Computed values

Calculations on MoWN2 [P4/mmm] with PET-OMat-S (machine-learned potential) yield a lowest zone-center optical phonon frequency (negative if imaginary) of -400.1 1/cm.

With r2SCAN, we obtain for AlN [Fm-3m] an isotropic shear modulus μ (Hill approximation) of 239.9 GPa, a Hill Young's modulus E_H of 558.5 GPa, a second-order elastic constant C11 of 472.0 GPa, a second-order elastic constant C12 of 179.7 GPa and a second-order elastic constant C44 of 334.3 GPa. As measured, AlN (P63mc) has a shear modulus of 127 GPa (typical polycrystalline ceramic, density 3.23 g/cm3). As measured, AlN (phase not stated) has a Young's modulus of 310 GPa (ceramic, liquid-phase sintered).

Calculations on CSi3 [P3m1] with PW91 yield a N(E) within ~0.2 eV of E_F of 0.152 states/eV per atom.

Calculations on fluorite-type Al₂Cu (at 10 GPa) with PBEsol yield a cell volume per atom of 14 Å^3/atom. In the lab, Al2Cu (I4/mcm) at ambient pressure shows a volume of 14.96 Å³/atom (diffraction).

Calculations on ordered HgS₀.₂Te₀.₈ [R3m, rhombohedral] with MACE-MPA-0 (machine-learned potential) yield a second-order elastic constant C44 of 12.01 GPa, an isotropic Poisson ratio (VRH) of 0.333, a longitudinal wave velocity of the polycrystalline aggregate of 2.752 km s⁻¹, a transverse sound velocity v_t of the polycrystalline aggregate of 1.378 km s⁻¹ and an elastic-constant Debye temperature T_D of 140.5 K.

Calculations on CrN [I4/mmm] (-4.5% biaxial strain in the (001) plane) with r2SCAN yield a N(E) within ~0.4 eV of E_F of 0.362 states/eV per atom and a maximum spin magnetic moment on a single atom of 2.470 μ_B. When unstrained CrN (phase not stated) is measured, the ordered moment is 2.4 μB (for Cr, 77 K).

With PET-MAD-S 1.6 (machine-learned potential), we obtain for the tantalum niobium titanium nitride TaNb₂TiN₄ [R3m, rhombohedral] a formation energy per atom of -1.3 eV per atom.

Calculations on ordered GaSe₀.₅S₀.₅ [P3m1, trigonal] with MACE-MPA-0+D3(BJ) (machine-learned potential) yield an isotropic shear modulus μ (Hill approximation) of 21.89 GPa, a Hill Young's modulus E_H of 54.52 GPa, a second-order elastic constant C11 of 103.7 GPa, a second-order elastic constant C12 of 32.36 GPa, a second-order elastic constant C13 of 9.33 GPa and a second-order elastic constant C33 of 45.94 GPa.

Calculations on an isolated sheet of MoReS₂Se₂ with PBE yield a N(E) within ~0.2 eV of E_F of 0.524 states/eV per atom.

Calculations on Ag12Sn3Sb [Pmm2] (-0.8% uniaxial strain along [001]) with PBEsol yield a cell volume per atom of 18 Å^3/atom.

With optB88-vdW, we obtain for ZrSSe [P63mc] (remark: doubtful: so small a gap may close between the k-points) a calculated energy gap of 0.0 eV. When ZrSSe (P-3m1) is measured, the band gap is 1.46 eV (single crystal, n-type, approximate).

Calculations on the potassium magnesium arsenide KMgAs [P4/nmm, tetragonal] with PBEsol yield a cell volume per atom of 26 Å^3/atom.

With PET-OMat-S (machine-learned potential), we obtain for PdNi3Ge4 [Pm] (at 5 GPa) a cell volume per atom of 14 Å^3/atom.

With PBE, we obtain for In5Bi3 [I4/mcm] (+1.5% uniaxial strain along [110], other dimensions held) a ⟨d_NN⟩ of 3.280 Å, a shortest bond length from In to its first coordination sphere of 3.223 Å and a first-shell In bond distance (max.) of 3.950 Å.

With PBEsol, we obtain for CHf₂N₃SiTi₃ [Imm2, orthorhombic] a cell volume per atom of 13 Å^3/atom.

Calculations on ordered In₀.₅Al₁.₅O₃ [Cm, monoclinic] (+0.8% biaxial strain in the (010) plane) with r2SCAN yield a unit cell dimension a of 12.35 Å, a b-axis lattice constant of 3.025 Å, a c of 5.860 Å, a density of 4.541 g/cm^3, a ⟨d_NN⟩ of 1.821 Å and a shortest bond length from O to its first coordination sphere of 1.746 Å.

With PBEsol, we obtain for TiSiN2O [Cc] (-1.2% biaxial strain in the (010) plane) a strain energy of 2.315 meV per atom and a mean in-plane stress σ_∥ (positive = tensile) of -1.876 GPa.

With PBE, we obtain for ordered Mg₀.₅Zn₀.₅O [R3m, rhombohedral] (-4.5% biaxial strain in the (0001) plane) a static ε_r of 7.

With r2SCAN+D3(BJ), we obtain for GaInSeTe [R3m, rhombohedral] a calculated direct gap E_g,dir of 0.730 eV.

Calculations on Hf₂Se₈SiZr [Amm2, orthorhombic] with B3LYP yield a calculated energy gap of 0.9 eV.

With MS2, we obtain for NaCl-type lanthanum monoselenide (at 6 GPa) a cell volume per atom of 26 Å^3/atom. In experiments on LaSe (Fm-3m) at ambient pressure, the volume is 27.65 Å³/atom (diffraction).

With PBE+D3(BJ), we obtain for the zirconium platinum selenide Zr₂Pt₃Se₁₀ [P3̄m1, trigonal] a formation energy per atom of -0.8 eV per atom.

With PET-OMat-S+D3(BJ) (machine-learned potential), we obtain for the aluminum scandium nitride AlSc₂N₃ [P3̄m1, trigonal] a cell volume per atom of 10 Å^3/atom.

With r2SCAN, we obtain for ordered Mg₀.₂Zn₀.₈O [R3̄m, rhombohedral] a cell volume per atom of 10 Å^3/atom.